Simulation summary

Ni2SiO4 (Fd-3m) was studied in r2SCAN+U with independent particles and r2SCAN+U's gap, at long wavelengths, where its long-wave birefringence by independent particles equals 0.005 and its long-wave refractive index by independent particles equals 1.98. Experiment gives Ni2SiO4 (orthorhombic, Pnma) a refractive index of 1.976 (at 589 nm, least principal value).

orthorhombic MgGeN<sub>2</sub> (temperature: 300, grain: 20, mass of: Ge, mass: 28.1) was studied in Boltzmann equation in r2SCAN, with Ge's mass set to 28.1, where its mean lattice thermal conductivity at 300 K by the Boltzmann equation in r2SCAN, with one element's mass changed equals 77.23 W/(m K), its lattice thermal conductivity in its best direction at 300 K by the Boltzmann equation in r2SCAN, with one element's mass changed equals 78.52 W/(m K), its lattice thermal conductivity in its worst direction at 300 K by the Boltzmann equation in r2SCAN, with one element's mass changed equals 76.49 W/(m K), its ratio of the best direction's lattice thermal conductivity to the worst's at 300 K by the Boltzmann equation in r2SCAN, with one element's mass changed equals 1.03, its mean lattice thermal conductivity with one isotope of each element at 300 K by the Boltzmann equation in r2SCAN, with one element's mass changed equals 83.30 W/(m K) and its mean width of the phonons, as a share of their frequency, at 300 K by the Boltzmann equation in r2SCAN, with one element's mass changed equals 0.35 %.

S (R-3) was studied in r2SCAN+rVV10, where its volume equals 23.1 Å³/atom. Experimentally, it has a volume of 23.56 Å³/atom (183 K, diffraction).

Within HSE06, Tl3PrS3 (R-3) (remark: 4f moments left out) is found to have a net magnetic moment of 0.00 μB/atom.

Within strained cells' levels (r2SCAN, without spin-orbit coupling), Al2Te3 (Cc) is found to have a holes' deformation potential of 1.2 eV.

Within Meep, on r2SCAN with the gap of HSE06, K4RuO4 (I4/m) is found to have a wire-grid extinction ratio at 365 nm of 0.7 dB and a wire-grid transmittance at 365 nm of 95 %.

Mg<sub>4</sub>V<sub>2</sub>O<sub>9</sub> (P-3c1, #165) was studied in r2SCAN, where its volume equals 9.9 Å³/atom.

Within r2SCAN, the (110) surface of Mg<sub>2</sub>Pd<sub>2</sub>Ga (C2/c, #15) is found to have a surface energy of 1.16 J/m2.

Within HSE06, Cu<sub>2</sub>CdSnTe<sub>2</sub>S<sub>2</sub> (C2, #5) is found to have a computed band gap of 0.97 eV.

BaNb<sub>8</sub>O<sub>14</sub> (Pbam, #55) was studied in phonons at Γ and the response to a field (r2SCAN), where its static permittivity, as AMSET was given it equals 35.4 and its polar phonon's effective energy equals 55 meV.

Within r2SCAN+rVV10, TaI<sub>2</sub>Br<sub>2</sub> (Immm, #71) is found to have a lattice thermal conductivity in its best direction at 300 K by the Boltzmann equation in r2SCAN of 3.85 W/(m K).

Within HSEsol, Pb<sub>2</sub>HgO<sub>2</sub>Cl<sub>2</sub> (C2/m, #12) is found to have an electronic permittivity of 4.69, a lowest optical vibration at Γ of 52 cm⁻¹ and a highest vibration at Γ, with the longitudinal shift of 617 cm⁻¹.

Within Boltzmann equation in the hybrid HSE06, MgGeP<sub>2</sub> (I-42d, #122) (temperature: 100) is found to have a mean lattice thermal conductivity at 100 K by the Boltzmann equation in HSE06 of 109.70 W/(m K), a lattice thermal conductivity in its worst direction at 100 K by the Boltzmann equation in HSE06 of 105.36 W/(m K), a ratio of the best direction's lattice thermal conductivity to the worst's at 100 K by the Boltzmann equation in HSE06 of 1.12, a mean width of the phonons, as a share of their frequency, at 100 K by the Boltzmann equation in HSE06 of 0.13 % and a share of the lattice thermal conductivity that is tunnelling between modes at 100 K by the Boltzmann equation in HSE06 of 0.19 %.

Within r2SCAN+rVV10, the (11-23) surface of CdGa<sub>4</sub>P<sub>4</sub>S (R3m, #160) (remark: may be polar) is found to have a surface energy of 1.12 J/m2.

Within r2SCAN+U, Fe<sub>9</sub>Al<sub>7</sub>O<sub>24</sub> (P1, #1) is found to have a computed least direct gap of 2.51 eV.

Cu<sub>4</sub>HfSe<sub>4</sub> (I-42m, #121) was studied in r2SCAN, where its lattice thermal conductivity along a at 300 K by the Boltzmann equation in r2SCAN equals 2.42 W/(m K), its lattice thermal conductivity along b at 300 K by the Boltzmann equation in r2SCAN equals 2.42 W/(m K), its lattice thermal conductivity along c at 300 K by the Boltzmann equation in r2SCAN equals 1.89 W/(m K), its free path beyond which half of the heat is carried at 300 K by the Boltzmann equation in r2SCAN equals 57.0 nm, its mean lattice thermal conductivity with one isotope of each element at 300 K by the Boltzmann equation in r2SCAN equals 2.25 W/(m K) and its share of the heat-carrying phonons' scattering that is by four-phonon collisions at 300 K by the Boltzmann equation in r2SCAN equals 10.9 %.